DFT results

NaBiTi₂O₆ [P4mm]; PBEsol; lowest optical phonon at the zone centre (negative if imaginary) 67.27 cm⁻¹; mean electronic relative permittivity 5.840; long-wavelength refractive index (mean over directions) 2.417; birefringence (extraordinary less ordinary index) -0.099; vs measured: Na0.5Bi0.5TiO3 (alloy, R3c): refractive index 2.346 (film, at 2066 nm, ellipsometry)
PbZnTe₂ [P4̄m2]; LDA; lowest optical phonon at the zone centre (negative if imaginary) 27.88 cm⁻¹